First-principles data

trigonal K₂PtGe (potassium platinum germanide) (P3̄m1)
functional: r²SCAN
calculated band gap: 0.0 eV

monoclinic Pb₃V₂O₈Cl₂ (P2/c)
functional: HSE
calculated band gap: 1.9 eV

cubic Pb₂AlSbO₆ (Fm3̄m)
functional: HSE
calculated band gap: 3.4 eV

NaSbF4 (P21/c)
functional: DD-r2SCANH with spin-orbit coupling
calculated band gap: 7.7 eV

orthorhombic Pb₂HgF₆ (lead mercury fluoride) (Immm)
functional: r²SCAN
calculated band gap: 3.2 eV

Cs2PdI4 (P4/mmm)
functional: HSE
calculated band gap: 1.9 eV

orthorhombic KVO₃ (potassium vanadium oxide) (Pbcm)
functional: HSE
calculated band gap: 4.7 eV
experiment: band gap 3.1 eV (powder, 295 K, diffuse reflectance)

TlIrS2 (R-3m)
functional: HSE
calculated band gap: 0.5 eV

hexagonal Ni₇B₃ (nickel boride) (P6₃mc)
functional: r²SCAN
calculated band gap: 0.0 eV

monoclinic Pb₄Sc₁₆O₁₉F₁₈ (C2)
functional: HSE06+D3
calculated band gap: 3.8 eV

PrRu3B2 (P6/mmm)
functional: r²SCAN
remark: 4f levels left out
calculated band gap: 0.0 eV

Pb3(AsO4)Br3 (R3m)
functional: HSE06+D3
calculated band gap: 4.5 eV

monoclinic LiSr₂Cu₃Se₄ (lithium strontium copper selenide) (Pm)
functional: HSE
calculated band gap: 2.0 eV

hexagonal BN (P6̄m2)
functional: DD-r2SCANH
calculated band gap: 6.8 eV
experiment: optical gap 6.04 eV (deep-UV cryogenic micro-photoluminescence of the exciton)

K3WP3 (P213)
functional: HSE
calculated band gap: 0.7 eV

zircon-type LuVO₄
functional: HSE
calculated band gap: 4.5 eV
experiment: band gap 3.79 eV (normal-incidence reflectance maximum)

ThAl2As2Te2 (P-3m1)
functional: HSE06+D3
calculated band gap: 1.0 eV

tetragonal Sr₂MgO₂Cl₂ (I4/mmm)
functional: HSE
calculated band gap: 5.3 eV

monoclinic Ca₄Bi₂Se (calcium bismuth selenide) (Cc)
functional: HSE
calculated band gap: 1.2 eV

rhombohedral Cu₂AlRhO₄ (copper aluminum rhodium oxide) (R3̄m)
functional: HSE
calculated band gap: 2.8 eV

α-NaFeO2-type SrHfN₂
functional: DD-r2SCANH with spin-orbit coupling
calculated band gap: 1.2 eV

Sr2CeO4 (Pbam)
functional: HSE
calculated band gap: 4.2 eV

cubic ThTe (thorium telluride) (Fm3̄m)
functional: r²SCAN
calculated band gap: 0.0 eV

tetragonal CoPt₄CuAl₂ intermetallic (P4/mmm)
functional: r²SCAN
calculated band gap: 0.0 eV